Calculated properties

DFT-LDA run on tetragonal strontium titanium oxide (I4/mcm, No. 140) finished: electron effective mass = 0.55 electron masses; vs expt.: electron mass = 1.5 m_e (single crystal, quantum oscillations)
r2SCAN+rVV10 run on MgTiS₃ (Cm, No. 8) (remark: doubtful: the gap is so narrow that the bands may be inverted) finished: electron effective mass = 0.59 electron masses
RPBE run on Mg₂GeSiO₆ (R3, No. 146) finished: electron effective mass = 0.41 electron masses
GGA-PBEsol run on NaKNb2O6 (R3) finished: electron effective mass = 0.66 electron masses
mBJ run on Mg2HgO3 (P-3m1) finished: electron effective mass = 0.40 electron masses
PBE+D3(BJ) run on niobia (P2₁/m, No. 11), uniaxial [100] strain of +2.4% (remark: doubtful) finished: electron effective mass = 0.98 electron masses; vs expt.: Nb2O5 (α): electron mass = 4 m_e (oxygen-deficient, n-type, Seebeck effect)
r2SCAN+D3(BJ) run on WMo₃S₆Se₂ (Cm, No. 8), pressurized to 6 GPa (remark: doubtful) finished: electron effective mass = 0.49 electron masses
GFN1-xTB (tight binding) run on WMoS₂Se₂ (P3m1, No. 156), +1% equibiaxial strain in (0001) finished: electron effective mass = 0.91 electron masses
r²SCAN run on Ba₃ZrSn₂O₉ (Pmm2, No. 25), keeping the Ba₃ZrTi₂O₉ lattice finished: electron effective mass = 0.30 electron masses
r²SCAN run on Ca₃SiSe (Imma, No. 74) finished: electron effective mass = 0.55 electron masses
GGA-PBEsol run on KCu₂VSe₄ (Ama2, No. 40), -2% equibiaxial strain in (100) (remark: doubtful) finished: electron effective mass = 2.58 electron masses
revTPSS run on CsLuSn₂O₆ (Amm2, No. 38), pressurized to 1.5 GPa finished: electron effective mass = 0.20 electron masses